{"formula": "monoclinic K2Ag2GeSe4", "sg": "C2/c, monoclinic", "expt.": "K2Ag2GeSe4 (orthorhombic): density 4.56 g/cm³ (X-ray density)", "xc": "DFT (r2SCAN)", "density [g cm⁻³]": 4.51, "E_compound − E_competing phases [meV atom⁻¹]": 12, "cohesive energy [eV/atom]": 3.12}
{"formula": "cubic Li-Rh-Ga compound LiRh2Ga", "sg": "Fm-3m, cubic", "xc": "DFT (r2SCAN)", "density [g cm⁻³]": 9.18, "cohesive energy [eV/atom]": 4.38, "total density of states (TDOS) at E_F [per eV per atom]": 0.52}
{"formula": "rhombohedral cesium palladium fluoride (CsPdF6)", "sg": "R-3, rhombohedral", "xc": "DFT (r2SCAN)", "atomic volume [Å³ per atom]": 17.0}
{"formula": "rhombohedral cobalt iron oxide (CoFe3O6)", "sg": "R3, rhombohedral", "case": "transition: Curie", "xc": "r2SCAN+U fit to orders", "Curie-Weiss temperature from energy mapping [K]": -691}
{"formula": "CaLuTa2N4", "sg": "Pnnm", "xc": "DFT (r2SCAN)", "magnetic moment per atom [μ_B/atom]": 0.00}
{"formula": "rhombohedral AcOCl", "sg": "R-3m, rhombohedral", "expt.": "AcOCl (P4/nmm): volume 21.31 Å³/atom (diffraction)", "xc": "r2SCAN+rVV10", "atomic volume [Å³ per atom]": 24.6}
{"formula": "Gd3CTeBr2", "sg": "I4122", "xc": "r2SCAN+rVV10", "magnetic moment per atom [μ_B/atom]": 3.12}
{"formula": "hexagonal silver fluoride (AgF)", "sg": "P63/mmc, hexagonal", "xc": "DFT (r2SCAN)", "magnetic moment per atom [μ_B/atom]": 0.00}